{"compound": "AuC₂N₃", "space_group": "Cmcm, orthorhombic", "method": "HSE06+D3(BJ)", "calculated band gap [eV]": 3.2}
{"compound": "CaMn₂P₂", "space_group": "I4/mmm, tetragonal", "system": "-1% biaxial strain in the (001) plane", "method": "GGA-PBEsol", "lattice constant a [Å]": 3.773, "lattice constant c [Å]": 10.00, "density [g/cm³]": 4.941, "mean distance to the nearest neighbour [Å]": 2.375, "shortest distance from Ca to its first shell of neighbours [Å]": 2.979, "longest distance from Ca to its first shell of neighbours [Å]": 3.133}
{"compound": "TaMnAl₂", "space_group": "P4/mmm, tetragonal", "method": "PET-OMat-S (machine-learned potential)", "volume [Å³/atom]": 15}
{"compound": "CdZrO₃", "space_group": "R3̄, rhombohedral", "system": "on the lattice of NiZrO3", "method": "HSE", "mean distance to the nearest neighbour [Å]": 2.000, "mean distance from the Cd site to its 6 nearest neighbours [Å]": 2.209}
{"compound": "CuGaSiTe4", "space_group": "I-4", "method": "DFT-LDA", "calculated smallest direct gap [eV]": 1.127}
{"compound": "γ-brass Cu₉In₄", "system": "at 10 GPa", "method": "OFR2", "density of states within about 0.4 eV of the Fermi level [states/eV per atom]": 0.178}
{"compound": "VSCl", "space_group": "C2/m, monoclinic", "method": "PBEsol+DMFT", "largest lasting moment of a d shell in the paramagnet [μB]": 0.748, "largest instantaneous moment of a d shell [μB]": 1.915, "mass enhancement of the quasiparticles": 1.952}
{"compound": "HgHfN2", "space_group": "P3m1", "method": "B3PW91", "calculated band gap [eV]": 1.7}
{"compound": "PtAg₅", "space_group": "C2/m, monoclinic", "method": "r²SCAN", "remark": "doubtful: two programs disagree under PBEsol", "mean distance to the nearest neighbour [Å]": 2.854, "lattice constant a [Å]": 9.556, "lattice constant c [Å]": 8.160, "mean distance from the Ag site to its 12 nearest neighbours [Å]": 2.881}
{"compound": "TeAsBr", "space_group": "C2/m", "system": "on the lattice of TeAsI", "method": "LAK", "mean electron mass [m_e]": 0.32}
{"compound": "NiAg₂Cu₄", "space_group": "R3m, rhombohedral", "method": "r²SCAN", "volume [Å³/atom]": 13}
{"compound": "ordered WReS₂.₅Te₁.₅", "space_group": "P3m1, trigonal", "system": "-2% biaxial strain in the (0001) plane", "method": "r2SCAN+D3(BJ)", "volume [Å³/atom]": 19}
{"compound": "Au₂InPd₇Sn₂", "space_group": "Cm, monoclinic", "system": "at 10 GPa", "method": "r²SCAN", "lattice constant a [Å]": 5.844, "lattice constant b [Å]": 8.998, "lattice constant c [Å]": 7.344, "density [g/cm³]": 13.08, "mean distance to the nearest neighbour [Å]": 2.728, "shortest distance from In to its first shell of neighbours [Å]": 2.701}
{"compound": "Ni3N", "space_group": "P6322", "system": "+1% uniaxial strain along [1-100]", "method": "PBEsol+DMFT", "largest lasting moment of a d shell in the paramagnet [μB]": 0.107, "largest instantaneous moment of a d shell [μB]": 1.073, "mass enhancement of the quasiparticles": 1.547}
{"compound": "As₂WTe₃", "space_group": "P3̄m1, trigonal", "method": "MS2", "density of states within about 0.4 eV of the Fermi level [states/eV per atom]": 0.519}
{"compound": "BaCaZn2Sn2", "space_group": "Imm2", "system": "at 2 GPa", "method": "optPBE-vdW", "density of states within about 0.4 eV of the Fermi level [states/eV per atom]": 0.312}
{"compound": "Ge₂Se₃", "space_group": "R3̄, rhombohedral", "method": "rev-vdW-DF2", "volume [Å³/atom]": 24}
{"compound": "Ba₂AgGa₂O₆", "space_group": "C2/m, monoclinic", "method": "WC", "density of states within about 0.4 eV of the Fermi level [states/eV per atom]": 0.188}
{"compound": "Mo₂NiCuAl₄", "space_group": "Amm2, orthorhombic", "method": "DFT-LDA", "density of states within about 0.2 eV of the Fermi level [states/eV per atom]": 0.615}
{"compound": "W3Mo2", "space_group": "Fmmm", "method": "GGA-PBEsol", "volume [Å³/atom]": 16}
{"compound": "LaAlSe₂", "space_group": "Cm, monoclinic", "system": "at 6 GPa", "method": "r²SCAN", "remark": "doubtful", "calculated smallest direct gap [eV]": 0.731}
{"compound": "BaZnGe₂O₆", "space_group": "R3̄, rhombohedral", "method": "MACE-MPA-0 (machine-learned potential)", "volume [Å³/atom]": 15}
{"compound": "SrTiO₃", "space_group": "P4mm, tetragonal", "system": "on the lattice of BaTiO3", "method": "GGA-PBEsol", "mean electron mass [m_e]": 0.63, "measured": "SrTiO3 (Pm-3m): electron mass = 1.8 mₑ (roughly, a density-of-states mass, at light doping, below 9 K, from the electronic specific heat, on Nb-doped single crystals)"}
{"compound": "LiLuNiGe", "space_group": "F-43m", "method": "GGA-PBEsol", "volume [Å³/atom]": 14}